{"compound": "Hf4Mo2BN", "space_group": "P-3m1, #164", "system": "at 8 GPa", "method": "PET-OMAD-S (machine-learned potential)", "cell volume per atom [A^3/atom]": 15}
{"compound": "NbRuCoAl", "space_group": "P4mm, #99", "system": "+2% uniaxial strain along [001]", "method": "PBE", "lowest Γ-point phonon frequency excluding acoustic modes (imaginary reported as negative) [cm-1]": 150.4}
{"compound": "HfZrN2", "space_group": "Pmmn, #59", "method": "PBE+rVV10L", "remark": "doubtful: it includes the strain energy of another functional's geometry", "total energy with respect to the P-6m2-ordered phase [meV atom⁻¹]": -1.413}
{"compound": "TiVO4", "space_group": "Cmmm", "system": "+1.6% biaxial strain in the (100) plane, other dimensions held", "method": "PBEsol", "net magnetic moment μ [μB per atom]": 0.2}
{"compound": "w-boron nitride", "method": "r²SCAN", "remark": "doubtful: it includes the strain energy of another functional's geometry", "ΔE_f [eV atom⁻¹]": -1.3, "lab value": "formation enthalpy = -263.2 kJ/mol, or -1.364 eV/atom (powder, 298.15 K, fluorine bomb calorimetry)"}
{"compound": "Cs2Sr2BrCl5", "space_group": "I4/mmm", "method": "r²SCAN", "electron effective mass m* [mₑ]": 0.41}
{"compound": "CdHgTe2", "space_group": "P-4m2", "system": "+2% uniaxial strain along [100]", "method": "PW91", "cell volume per atom [A^3/atom]": 36}
{"compound": "In3Ga4N2As5", "space_group": "R3m", "method": "PET-OMAD-S (machine-learned potential)", "cell volume per atom [A^3/atom]": 21}
{"compound": "Zn3SSeTe", "space_group": "P3m1", "system": "-3% biaxial strain in the (11-20) plane", "method": "Stillinger-Weber (force field)", "E_strained − E_unstrained [meV atom⁻¹]": 19.49, "half-trace of the in-plane stress tensor (compression negative) [GPa]": -4.350}
{"compound": "Si8C7Ge", "space_group": "Pm", "system": "+1.2% uniaxial strain along [001]", "method": "PBE", "cell volume per atom [A^3/atom]": 12}
{"compound": "fluorite-type cobalt disilicide", "space_group": "Fm-3m, #225", "system": "-3% uniaxial strain along [110]", "method": "MACE-MPA-0 (machine-learned potential)", "E_strained − E_unstrained [meV atom⁻¹]": 6.810, "uniaxial stress σ (positive in tension) [GPa]": -5.268}
{"compound": "InTe", "space_group": "P63/mmc", "method": "r2SCAN+rVV10", "cell volume per atom [A^3/atom]": 36, "lab value": "InTe (Fm-3m): volume = 29.22 Å³/atom (diffraction)"}
{"compound": "Nb2PtNiSi2", "space_group": "P21/m, #11", "method": "MACE-MPA-0 (machine-learned potential)", "cell volume per atom [A^3/atom]": 14}
{"compound": "rock-salt barium selenide", "space_group": "Fm-3m, #225", "system": "+3.6% uniaxial strain along [111]", "method": "PET-OMat-S (machine-learned potential)", "cell volume per atom [A^3/atom]": 38, "lab value": "unstrained BaSe (Fm-3m): volume = 35.94 Å³/atom (diffraction)"}
{"compound": "NiAs (nickel arsenide)", "space_group": "F-43m, #216", "method": "PBEsol", "cell volume per atom [A^3/atom]": 18, "lab value": "NiAs (P63/mmc): volume = 14.07 Å³/atom (diffraction)"}
{"compound": "GaAlP2", "space_group": "P3m1, #156", "system": "+1.5% uniaxial strain along [11-20]", "method": "MS2", "direction-averaged hole mass m_h (harmonic mean) [mₑ]": 0.341, "E_strained − E_unstrained [meV atom⁻¹]": 1.981, "uniaxial stress σ (positive in tension) [GPa]": 2.053}